We ran DFT (PBE) on a freestanding sheet of Ge1 Rh1 Sn1 Te6 V1 (+2.4% biaxial strain in its plane) (remark: doubtful) and found that its conduction band minimum below the vacuum level is 4.81 eV.

When Ca2 O6 Pt1 Zr1 (C2/m) (on the lattice of Ca2TiPtO6) is calculated with DFT (PBE), the theoretical minimum vertical band gap is 1.683 eV.

We ran DFT (PBE) on Sc5Al2N7 (R-3m) (-2% uniaxial strain along [0001]) and found that its average transverse strain is 0.355 %.

When a freestanding sheet of S4 Sn1 Zr1 is calculated with DFT (PBE), the mean NN distance is 2.569 Å, the thickness excluding van der Waals radii is 2.929 Å, the a is 3.674 Å, the unit cell dimension b is 6.468 Å and the mean distance d_avg of the 6 nearest atoms from the Zr site is 2.587 Å.

When half-Heusler HfPdSn is calculated with B3PW91, the theoretical energy band gap is 1.16 eV.

We ran DFT (LDA) on Ni1 Pd2 Pt1 Si4 (Pm) (+1% biaxial strain in the (001) plane) and found that its volume per atom is 13.8 Å^3/atom.

When Eu1 Zn3 (Fm-3m) (on the lattice of EuAu3) is calculated with DFT (PBEsol), the theoretical energy band gap is 0.00 eV.

When TiRe3S4Te4 (R3m) is calculated with DFT (PBEsol), the volume per atom is 21.5 Å^3/atom.

We ran PBE0@PBE on Mo2 S3 Se1 (P3m1) (+3.6% uniaxial strain along [11-20], other dimensions held) and found that its theoretical minimum vertical band gap is 2.387 eV.

We ran PBE+D3(BJ) on Al1 K1 Te2 (Amm2) and found that its volume per atom is 31.2 Å^3/atom.

We ran DFT (PBE) on ZrTi3O8 (P-4m2) (-1.5% uniaxial strain along [001]) and found that its strain energy per atom is 1.082 meV atom⁻¹ and its uniaxial normal stress (compression negative) is -1.803 GPa.

We ran r2SCAN+rVV10 on Hf3 S6 Se2 Zr1 (Pm) (+1.5% biaxial strain in the (001) plane) and found that its direction-averaged hole mass mh (harmonic mean) is 0.618 m_e.

When B1 C1 Fe1 V1 (Pnma) is calculated with DFT (PBE), the a is 5.990 Å, the unit cell dimension b is 2.755 Å and the length of lattice vector c is 8.093 Å.

We ran DFT (PBEsol) on B2 NiMn (Pm-3m) and found that its volume per atom is 11.8 Å^3/atom. As measured, it has a volume of 13.23 Å³/atom (diffraction).

When TiAl2 (Cmmm) (+2% uniaxial strain along [010], other dimensions held) is calculated with PET-OMAD-S (machine-learned potential) (remark: without LO-TO splitting), the maximum zone-center phonon frequency (no LO-TO splitting) is 338 cm⁻¹.

We ran HSE06@PBE on a sheet of Mo2SSe3 (-0.8% biaxial strain in its plane) and found that its theoretical minimum vertical band gap is 2.024 eV.

We ran DFT (LDA) on C1 Na2 Ni2 S1 (P4mm) and found that its E_form is -0.09 eV/atom.

When HfZrO4 (HZO) (P21) (+3.6% biaxial strain in the (010) plane) is calculated with DFT (PBEsol), the volume per atom is 11.9 Å^3/atom.

We ran DFT (PBE) on Au1 Br4 Li3 (I4/mmm) and found that its a is 5.471 Å, its length of lattice vector c is 12.10 Å, its ρ is 4.926 g/cm^3 and its mean NN distance is 2.740 Å.

We ran hybrid DFT (HSE06) on La2 Mg1 O4 (I4/mmm) and found that its theoretical energy band gap is 3.85 eV.

We ran DFT (PBEsol) on nickeline (NiAs) (P63/mmc) (at 7.5 GPa) and found that its a is 3.548 Å, its length of lattice vector c is 4.877 Å, its ρ is 8.345 g/cm^3, its mean NN distance is 2.384 Å, its minimum distance from Ni to its nearest neighbors is 2.384 Å and its d_max from Ni to its first coordination shell is 2.439 Å. In the lab, NiAs (niccolite, P63/mmc) at ambient pressure shows a density of 7.784 g/cm³ (298 K). In the lab, NiAs (nickeline, P63/mmc) at ambient pressure shows a = 3.619, c = 5.025 Å.

We ran DFT (PBE) on Ge3 Si1 (P-4m2) and found that its Debye temperature (elastic) is 390.3 K.

When GaAl2P3 (P3m1) is calculated with HSE06@PBE, the theoretical energy band gap is 2.26 eV.

We ran PW91 on Li (Fm-3m) (+3% biaxial strain in the (111) plane) and found that its density of electronic states g(E) within roughly 0.2 eV on either side of the Fermi level is 0.498 states/eV per atom, its mean Fermi velocity ⟨vF⟩ is 8.040 10⁵ m/s, its strain energy per atom is 3.660 meV atom⁻¹ and its direction-averaged in-plane stress σip (positive for tension) is 0.888 GPa.

We ran r2SCAN+rVV10 on Sc2Ge2Te5 (P-3m1) (-1% biaxial strain in the (0001) plane) and found that its volume per atom is 28.1 Å^3/atom.

When In1 O3 P1 (R3m) is calculated with optB88-vdW, the theoretical minimum vertical band gap is 1.126 eV.

We ran DFT (LDA) on TiSi2C2Sn (P3m1) and found that its magnetic moment per atom is 0.03 Bohr magnetons per atom.

We ran DFT (PBEsol) on a freestanding sheet of NiCl2 (nickel(II) chloride) (remark: without LO-TO splitting) and found that its maximum zone-center phonon frequency (no LO-TO splitting) is 268 cm⁻¹.

When Ga2 Hg1 O6 Pb2 (R-3m) is calculated with PBE+D3 (remark: doubtful), the direction-averaged hole mass mh (harmonic mean) is 2.007 m_e.

When Co7 Ni1 Ta4 (C2/m) is calculated with DFT (LDA), the theoretical energy band gap is 0.00 eV.

We ran LDA (VWN) on Ag2 Ge1 Li1 (Fm-3m) (on the lattice of LiPd2Ge) and found that its density of electronic states g(E) within roughly 0.2 eV on either side of the Fermi level is 0.216 states/eV per atom and its mean Fermi velocity ⟨vF⟩ is 11.68 10⁵ m/s.

We ran vdW-DF-cx on Cr1 Na1 O2 (R-3m) (at 10 GPa) and found that its largest on-site spin moment is 2.794 μB.